Q: What does HSE06 give for CsAl(CN2)2 (I4/mcm)?
A: The calculated band gap is 4.75 eV.

Q: What does r²SCAN give for hexagonal MnSb3Zr5 (P-62m, No. 189)?
A: The volume is 21.2 Å³ per atom.

Task: estimate the r2SCANh result for monoclinic O12Sn3Sr4V (P21, No. 4).
Answer: largest atomic moment 0.73 μB, magnetisation 0.00 T and lead of parallel spins over the best other order 0.0 meV per magnetic atom

Task: estimate the HSE06 result for tetragonal HMn4NaO4 (I-4, No. 82).
Answer: net moment 0.00 μB per atom

Q: What does G0W0 from r2SCAN give for orthorhombic Cl4CsHgRb (Ama2, No. 40) (start: r²SCAN)?
A: The least direct gap by G0W0 from r2SCAN is 5.88 eV and the excess of the least direct gap over the band gap by G0W0 from r2SCAN is 0.00 eV.

Q: What does r2SCAN+U give for orthorhombic FeO4RbSi (Pna21, No. 33)?
A: The largest atomic moment is 3.79 μB, the magnetisation is 0.00 T and the lead of parallel spins over the best other order is -10.9 meV per magnetic atom.

Task: estimate the r2SCAN+U result for monoclinic CoO5PdSr3 (C2/c, No. 15).
Answer: largest atomic moment 2.43 μB, magnetisation 0.00 T and lead of parallel spins over the best other order -24 meV per magnetic atom

Task: estimate the PBE result for orthorhombic Al11Y3 (Immm, No. 71).
Answer: energy of formation -0.34 eV per atom

Q: What does r²SCAN give for Ag4SiO4 (P42/n)?
A: The volume is 14.5 Å³ per atom.
In the lab, it shows a volume of 14.75 Å³/atom (diffraction).

Q: What does DD-r2SCANH with spin-orbit coupling give for rhombohedral BaC2MgO6 (R-3c, No. 167)?
A: The calculated band gap is 8.55 eV.

Q: What does PBE give for monoclinic Cl2Mn (P2/m, No. 10)?
A: The net moment is 0.56 μB per atom.

Task: estimate the r2SCAN+U result for tetragonal LiNiO2 (I41/amd, No. 141).
Answer: energy of formation -1.49 eV per atom
Measurements on LiNiO2 (R-3m) find a formation enthalpy of -593.2 kJ/mol (powder, 298 K, high-temperature oxide melt drop solution calorimetry).

Task: estimate the r2SCAN+rVV10 result for hexagonal AsLi2Na (P63mc, No. 186).
Answer: energy of formation -0.69 eV per atom

Q: What does r²SCAN give for orthorhombic FeNi4P (Pmn21, No. 31)?
A: The volume is 10.8 Å³ per atom.

Q: What does r2SCAN+rVV10 give for trigonal Cl9Cs3Sc2 (P-3m1, No. 164)?
A: The net moment is 0.00 μB per atom.

Task: estimate the r2SCAN+U result for Co2O(AsO4) (C2/c).
Answer: volume 11.4 Å³ per atom

Task: estimate the r²SCAN result for orthorhombic CaCoC2H (Amm2, No. 38).
Answer: net moment 0.00 μB per atom

Q: What does r2SCAN+rVV10 give for monoclinic Ni2TaTe3 (P21/m, No. 11)?
A: The net moment is 0.00 μB per atom.

Q: What does PBE give for Cs2MnP2 (Ibam)?
A: The largest atomic moment is 1.69 μB, the magnetisation is 0.03 T, the size of the spin polarisation at Fermi level is 31 % and the lead of parallel spins over the best other order is -26 meV per magnetic atom.

Q: What does r²SCAN give for trigonal BPt5Rh2 (P3m1, No. 156)?
A: The density is 17.84 g/cm³, the energy above competing phases is 9 meV/atom, the cohesive energy is 5.80 eV/atom and the states at Fermi level is 1.36 per eV per atom.

Task: estimate the r²SCAN result for BaFe4S7 (Cm).
Answer: largest atomic moment 3.42 μB, magnetisation 0.00 T and lead of parallel spins over the best other order -477.7 meV per magnetic atom

Task: estimate the r²SCAN result for tetragonal Co2Ni3Zn5 (P4mm, No. 99) (remark: the magnetic order is undecided).
Answer: net moment 0.00 μB per atom

Q: What does r²SCAN give for Na5Pd6Pb3 (Cm)?
A: The volume is 21.3 Å³ per atom.

Task: estimate the r²SCAN result for tetragonal IrMnRh (P4/mmm, No. 123).
Answer: energy of formation -0.29 eV per atom